{"formula": "BaHf(BO3)2", "sg": "R-3c", "xc": "DFT-PBE", "formation enthalpy [eV per atom]": -3.0}
{"formula": "TlInF2", "sg": "C2/c", "xc": "r²SCAN+rVV10", "formation enthalpy [eV per atom]": -1.9}
{"formula": "CsBi2F7", "sg": "Cc", "case": "non-spin-polarized", "xc": "DFT-r2SCAN", "formation enthalpy [eV per atom]": -2.7}
{"formula": "Zr2Ti3BSb3", "sg": "P6_3/mcm", "xc": "r²SCAN+rVV10", "formation enthalpy [eV per atom]": -0.7}
{"formula": "CuAlF5", "sg": "Pmma", "xc": "DFT-r2SCAN", "formation enthalpy [eV per atom]": -3.0}
{"formula": "MnSnF6", "sg": "R-3", "xc": "DFT-PBE", "formation enthalpy [eV per atom]": -2.4}
{"formula": "NaBa4Bi3O12", "sg": "Im-3m", "xc": "DFT-r2SCAN", "formation enthalpy [eV per atom]": -2.0}
{"formula": "Ta2Ni3P", "sg": "P6_3/mmc", "xc": "DFT-r2SCAN", "formation enthalpy [eV per atom]": -0.5}
{"formula": "LaCuW2O8", "sg": "P-1", "xc": "DFT-r2SCAN", "formation enthalpy [eV per atom]": -2.5}
{"formula": "UCoGa", "sg": "P-62m", "xc": "DFT-r2SCAN", "formation enthalpy [eV per atom]": -0.3}
{"formula": "Rb3BiO4", "sg": "P2/c", "xc": "DFT-r2SCAN", "formation enthalpy [eV per atom]": -1.4}
{"formula": "Sc3Ni3Al4", "sg": "Im-3m", "xc": "DFT-r2SCAN", "formation enthalpy [eV per atom]": -0.5}
{"formula": "ScCo3BeB", "sg": "P6/mmm", "xc": "DFT-r2SCAN", "formation enthalpy [eV per atom]": -0.3}
{"formula": "RbCuTe4", "sg": "P2_12_12_1", "xc": "r²SCAN+rVV10", "formation enthalpy [eV per atom]": -0.4}
{"formula": "Ra2LaReO6", "sg": "Fm-3m", "xc": "DFT-HSE06", "formation enthalpy [eV per atom]": -2.6}
{"formula": "iron orthovanadate (FeVO4)", "sg": "Cc", "xc": "r²SCAN+U", "formation enthalpy [eV per atom]": -2.0, "observed": "FeVO4 (P-1): formation enthalpy = -277.72 kcal/mol (298 K)"}
{"formula": "Rb3CuC4", "sg": "R-3m", "xc": "DFT-HSE06", "formation enthalpy [eV per atom]": 0.3}
{"formula": "iron monoaluminide (FeAl)", "sg": "P6/mmm", "xc": "DFT-r2SCAN", "formation enthalpy [eV per atom]": -0.1, "observed": "FeAl (Pm-3m): formation enthalpy = -50 kJ/mol (thermochemical measurement)"}
{"formula": "bismuth sulphide (Bi2S3)", "sg": "Pnma", "xc": "HSE06+D3", "formation enthalpy [eV per atom]": -0.4, "observed": "formation enthalpy = -143.1 kJ/mol (orthorhombic, 298 K)"}
{"formula": "RbPO3", "sg": "Pbcm", "xc": "DFT-r2SCAN", "formation enthalpy [eV per atom]": -2.4, "observed": "RbPO3 (P21/c): formation enthalpy = -1237 kJ/mol (298.15 K, National Bureau of Standards evaluation of decomposition pressures)"}
{"formula": "Ca2HgPb", "sg": "Fm-3m", "xc": "DFT-PBE", "formation enthalpy [eV per atom]": -0.6}
{"formula": "Ti3B4O", "sg": "R-3m", "xc": "DFT-r2SCAN", "formation enthalpy [eV per atom]": -1.5}
{"formula": "TaSiI4Cl4", "sg": "Pm", "xc": "r²SCAN+rVV10", "formation enthalpy [eV per atom]": -1.0}
{"formula": "Ti2ON2", "sg": "Ibca", "xc": "r²SCANh", "formation enthalpy [eV per atom]": -2.2}
{"formula": "Mg3Mn5O12", "sg": "P1", "xc": "DFT-PBE", "formation enthalpy [eV per atom]": -2.0}
{"formula": "RhPd4Pt3", "sg": "R-3m", "xc": "DFT-PBE", "formation enthalpy [eV per atom]": 0.0}
{"formula": "disilver carbonate (Ag2CO3)", "sg": "P1", "xc": "r²SCAN+D4", "formation enthalpy [eV per atom]": -0.8, "observed": "Ag2CO3 (P21/m): formation enthalpy = -506.14 kJ/mol (298 K)"}
{"formula": "ordered Zr0.25Ti0.75Ni3", "sg": "R-3m", "xc": "DFT-r2SCAN", "formation enthalpy [eV per atom]": -0.4}
{"formula": "B-type promethia", "xc": "DFT-PBEsol", "formation enthalpy [eV per atom]": -3.4}
{"formula": "CaGe(PO4)2", "sg": "C2/c", "xc": "DFT-r2SCAN", "formation enthalpy [eV per atom]": -2.5}
{"formula": "MnPtO4", "sg": "Cmmm", "xc": "DFT-r2SCAN", "formation enthalpy [eV per atom]": -1.3}
{"formula": "RbAcS2", "sg": "P6_3/mmc", "xc": "DFT-HSE06", "formation enthalpy [eV per atom]": -2.1}